Simulation summary

We ran revTPSS on ordered Mo0.5W0.5Te2 (P-6m2, No. 187) (remark: doubtful) and found that its hole mass (harmonic mean over directions) is 0.531 m_e.
We ran PBE+D3(BJ) on TaReS2Te2 (P3m1) (-0.75% biaxial strain in the (0001) plane) and found that its lattice constant a is 3.369 Å, its lattice constant c is 12.55 Å, its density is 9.242 g/cm³, its mean distance to the nearest neighbour is 2.530 Å, its shortest distance from Ta to its first shell of neighbours is 2.457 Å and its longest distance from Ta to its first shell of neighbours is 2.767 Å.
We ran DFT-r2SCAN on Ga3B2NP4 (R3m) and found that its lattice constant a is 3.468 Å, its lattice constant c is 43.21 Å, its density is 4.080 g/cm³, its mean distance to the nearest neighbour is 2.004 Å, its shortest distance from Ga to its first shell of neighbours is 2.095 Å and its longest distance from Ga to its first shell of neighbours is 2.325 Å.
When ordered AlTe0.5Se0.25S0.25 (P3m1, No. 156) ((0001) biaxial strain, ε = +3%) is calculated with CHGNet 0.3.0+D3(BJ) (machine-learned potential), the volume is 26.2 Å³ per atom.
We ran rSCAN on 3C-SiC (F-43m) (+2% biaxial strain in the (111) plane) and found that its energy relative to the unstrained cell is 15.16 meV/atom and its mean in-plane stress, positive in tension is 11.41 GPa.
When Mg3Zn2O5 (R-3m) is calculated with MACE-MPA-0 (machine-learned potential), the lowest optical phonon at the zone centre (negative if imaginary) is 88.51 cm⁻¹.
We ran DFT-r2SCAN on Zr3NbC4 (R-3m, No. 166) ((0001) biaxial strain, ε = +2%) and found that its lattice constant a is 3.352 Å, its lattice constant c is 31.91 Å, its density is 6.652 g/cm³, its mean distance to the nearest neighbour is 2.336 Å, its shortest distance from C to its first shell of neighbours is 2.299 Å and its longest distance from C to its first shell of neighbours is 2.373 Å.
When willemite-II Si3N4 (uniaxial strain ε = -1% along [001]) is calculated with PBE0@PBE, the calculated smallest direct gap is 6.389 eV. In experiments on unstrained Si3N4 (c (cubic), Fd-3m), the band gap is 4.8 eV.
We ran Stillinger-Weber (force field) on ordered Cd0.2Zn0.8S (R3m, No. 160) ((10-10) biaxial strain, ε = -1.2%) and found that its energy relative to the unstrained cell is 2.461 meV/atom and its mean in-plane stress, positive in tension is -1.618 GPa.
When alpha-cristobalite AlPO4 is calculated with SCAN (remark: doubtful: it includes the strain energy of another functional's geometry), the energy relative to the P3121 structure is 7.85 meV/atom.
We ran DFT-PBEsol on FePdNi6 (P4/mmm, No. 123) (+4.5% biaxial strain parallel to (001), zero out-of-plane strain) and found that its net magnetic moment is 0.87 μB per atom.
When ordered Cd0.5Hg0.5S0.5Se0.5 (P3m1, No. 156) (uniaxial strain ε = -1.5% along [11-20]) is calculated with Stillinger-Weber (force field), the lowest optical phonon at the zone centre (negative if imaginary) is 67.50 cm⁻¹.
We ran r2SCAN+rVV10 on ordered In0.5Ga0.5Se0.5Te0.5 (P-6m2, No. 187) (remark: without LO-TO splitting) and found that its highest zone-center phonon frequency is 282 cm⁻¹.
We ran DFT-PBEsol on a two-dimensional (2D) nanosheet of SbInSe2Te (in-plane εxx = εyy = +2%) and found that its mean distance to the nearest neighbour is 2.853 Å, its height between the outermost atoms is 6.464 Å, its shortest distance from Sb to its first shell of neighbours is 2.809 Å and its longest distance from Sb to its first shell of neighbours is 2.993 Å.
When ordered Cd0.2Mg0.8S (R3m, No. 160) is calculated with mBJ, the hole mass (harmonic mean over directions) is 0.816 m_e.
We ran Buckingham (force field) on anatase TiO2 (uniaxial strain ε = +2% along [110]) (remark: without LO-TO splitting) and found that its highest zone-center phonon frequency is 817 cm⁻¹. When unstrained TiO2 (anatase, I41/amd) is measured, the highest zone-centre phonon is 639 cm⁻¹ (powder, Raman).
We ran DFT (LDA) on Se (P3121, No. 152) and found that its shear modulus (Hill average) is 25.34 GPa, its Young's modulus (Hill average) is 62.52 GPa, its elastic constant C11 is 52.49 GPa, its elastic constant C12 is 15.20 GPa and its elastic constant C13 is 36.61 GPa. Experiment gives Se (P3121) a shear modulus of 9.2 GPa (hexagonal, 300 K, Voigt-Reuss-Hill average of measured single-crystal constants), a Young's modulus of 23.4 GPa (trigonal, isotropic value calculated from elastic data), a C11 of 18.7 GPa (hexagonal, single crystal, 300 K), a C12 of 7.1 GPa (hexagonal, single crystal, 300 K) and a C13 of 25.2 GPa (trigonal, single crystal, 298 K).
When B2 NiAl (Pm-3m, No. 221) (uniaxial strain ε = -1.6% along [001]) is calculated with DFT-PBE, the density is 5.894 g/cm³, the mean distance to the nearest neighbour is 2.503 Å, the shortest distance from Ni to its first shell of neighbours is 2.503 Å, the longest distance from Ni to its first shell of neighbours is 2.503 Å and the mean transverse strain is 0.669 %. Experiment gives unstrained NiAl (Pm-3m) a density of 5.86 g/cm³.
When TaPtTe4 (P2/m) is calculated with optB86b-vdW, the calculated band gap is 0.00 eV.
When fluorite-type CoSi2 (-4.5% biaxial strain parallel to (001), zero out-of-plane strain) is calculated with AM05, the density of states within about 0.2 eV of the Fermi level is 0.307 states/eV per atom, the mean Fermi velocity is 7.955 10⁵ m/s, the energy relative to the unstrained cell is 77.00 meV/atom and the mean in-plane stress, positive in tension is -24.66 GPa.
When MnGa2S4 (I-4, No. 82) is calculated with MACE-MPA-0 (machine-learned potential), the formation energy is -0.68 eV per atom.
We ran BLYP on alpha-Sn (Fd-3m) and found that its volume is 40.0 Å³ per atom. Experiment gives it a volume of 34.19 Å³/atom (diffraction).
We ran DFT-PBEsol on ordered In0.5Ga0.5N (R-3m, No. 166) and found that its mean electron effective mass is 0.28 electron masses.
We ran DFT-PBE on AlZn (P-6m2, No. 187) and found that its formation energy is 0.06 eV per atom.
When InGaAlP3 (Cm, No. 8) is calculated with PBE0@PBE, the calculated smallest direct gap is 2.917 eV.
We ran DFT-PBEsol on CsAgO (I4/mmm) (started as I-4m2) and found that its calculated band gap is 1.42 eV.
When Sc2Ga2SbN5 (I-4m2, No. 119) is calculated with DFT-PBEsol, the formation energy is -0.64 eV per atom.
We ran DFT-PBEsol on MgAgCdSn (F-43m, No. 216) and found that its density is 7.192 g/cm³, its mean distance to the nearest neighbour is 3.009 Å, its lattice constant a is 6.949 Å and its mean distance from the Cd site to its 8 nearest neighbours is 3.009 Å.
When cuprite Cu2O (uniaxial strain ε = +1.5% along [001]) is calculated with PBE+D3(BJ), the lowest optical phonon at the zone centre (negative if imaginary) is 63.88 cm⁻¹.
We ran DFT-PBE on ZrNb2H4 (I41/a, No. 88) and found that its density of states within about 0.4 eV of the Fermi level is 0.444 states/eV per atom.
When Ag6InSn (Pmm2, No. 25) ((100) biaxial strain, ε = +0.5%) is calculated with DFT-r2SCAN, the longest distance from Ag to its first shell of neighbours is 3.105 Å.
We ran rev-vdW-DF2 on HfSnS4 (Cmmm, No. 65) and found that its density of states within about 0.2 eV of the Fermi level is 0.073 states/eV per atom.